Calculated properties

- thenardite (Na2SO4) (Fddd), (001) surface, 9.4 Å film: DFT (LDA) conduction band minimum below the vacuum level 2.71 eV
- (110) zinc-blende ZnO surface, 6.5 Å film: PBE+D4 conduction band minimum below the vacuum level 4.65 eV [experiment: ZnO (wurtzite, P63mc): electron affinity = 4.57 eV (298 K)]
- (11-20) trigonal B2PSb surface (No. 156), 8.7 Å film: HSE03 conduction band minimum below the vacuum level 4.32 eV
- CdI2-type hafnium(IV) selenide, isolated sheet, 4 layers: DFT (LDA) conduction band minimum below the vacuum level 5.36 eV
- (110) cubic indium monophosphide surface (No. 216), 4.2 Å film: HSE06@PBE conduction band minimum below the vacuum level 3.41 eV [experiment: electron affinity = 4.4 eV ((110) face, derived from the photoelectric threshold)]
- In2GaP3 (Imm2), (010) surface, 6.1 Å film: HSE06@PBE conduction band minimum below the vacuum level 4.23 eV
- (0001) beta-trisilicon tetranitride surface (No. 176), 4.4 Å film: DFT-PBE conduction band minimum below the vacuum level 4.59 eV [experiment: Si3N4 (amorphous): electron affinity = 2.1 eV]
- (11-20) rhombohedral Ba2PCl surface (No. 166), 6.9 Å film: HSE06@PBE conduction band minimum below the vacuum level 2.05 eV
- (0001) hexagonal Ti3Se4 surface (No. 176), 5.3 Å film: DFT-PBE conduction band minimum below the vacuum level 4.34 eV
- HfSnO4 (Cmmm), (010) surface, 10.3 Å film: DFT-PBE conduction band minimum below the vacuum level 5.68 eV
- monoclinic aluminium monoselenide (No. 12), isolated sheet, 2 layers: DFT (LDA) conduction band minimum below the vacuum level 3.84 eV
- rhombohedral BiSbTe3 (No. 160), isolated sheet, 2 layers: PBE0@PBE (remark: doubtful) conduction band minimum below the vacuum level 3.94 eV
- (10-10) wurtzite aluminium nitride surface (No. 186), 13.6 Å film: DFT (r2SCAN) conduction band minimum below the vacuum level 2.57 eV [experiment: AlN (wurtzite, P63mc): electron affinity = 1.9 eV (298 K)]
- GaN, (001) film, about 8 Å thick: HSE06@PBE conduction band minimum below the vacuum level 3.99 eV
- (11-20) trigonal InGaPSb surface (No. 156), 6.3 Å film: DFT-PBEsol conduction band minimum below the vacuum level 4.68 eV
- (100) orthorhombic In2GaN3 surface (No. 36), 5.2 Å film: DFT (LDA) conduction band minimum below the vacuum level 4.99 eV
- (110) zinc-blende boron monophosphide surface (No. 216), 9.5 Å film: DFT (LDA) conduction band minimum below the vacuum level 5.38 eV
- gray tin (elemental tin), (110) surface, 11.8 Å film, hydrogen-capped: DFT (LDA) conduction band minimum below the vacuum level 4.23 eV
- tetradymite-type Sb2SeTe2, isolated sheet, 1 layer: DFT (LDA) conduction band minimum below the vacuum level 4.53 eV
- (010) orthorhombic zinc orthosilicate surface (No. 55), 9.4 Å film: DFT (LDA) conduction band minimum below the vacuum level 3.47 eV
- argutite (germanium(IV) oxide), (100) surface, 15.6 Å film: HSE06@PBE conduction band minimum below the vacuum level 6.33 eV
- InAlN2 (R3m), (11-20) surface, 9.9 Å film: DFT (LDA) conduction band minimum below the vacuum level 4.43 eV
- (001) orthorhombic hafnium(IV) oxide surface (No. 61), 5.0 Å film: HSE06@PBE conduction band minimum below the vacuum level 3.49 eV [experiment: HfO2 (phase not stated): electron affinity = 2.7 eV]
- trigonal ZrSSe (No. 156), isolated sheet, 5 layers: PBE+D3(BJ) (remark: doubtful) conduction band minimum below the vacuum level 5.25 eV
- GeCrTe3, isolated sheet: DFT-PBE conduction band minimum below the vacuum level 4.60 eV
- (010) orthorhombic ordered PbS0.2Se0.8 surface (No. 71), 12.4 Å film: DFT-PBE conduction band minimum below the vacuum level 3.45 eV
- Cd2ZnS3 (C2), (100) surface, 18.0 Å film: DFT-PBE conduction band minimum below the vacuum level 4.13 eV
- (010) orthorhombic ordered Mg0.25Cd0.75O surface (No. 38), 13.0 Å film: PBE0@PBE conduction band minimum below the vacuum level 4.78 eV
- (11-20) rhombohedral BaSrPI surface (No. 160), 6.9 Å film: DFT (LDA) conduction band minimum below the vacuum level 2.68 eV
- (11-20) hexagonal CsVBr3 surface (No. 194), 7.5 Å film: DFT-PBE (remark: not the ground state) conduction band minimum below the vacuum level 2.34 eV
- (001) monoclinic ordered Sn0.5Ge0.5O2 surface (No. 14), 9.8 Å film: PBE+D3(BJ) conduction band minimum below the vacuum level 6.63 eV
- (11-20) CuPt-ordered GaP0.5As0.5 surface, 4.0 Å film: HSE06@PBE conduction band minimum below the vacuum level 3.40 eV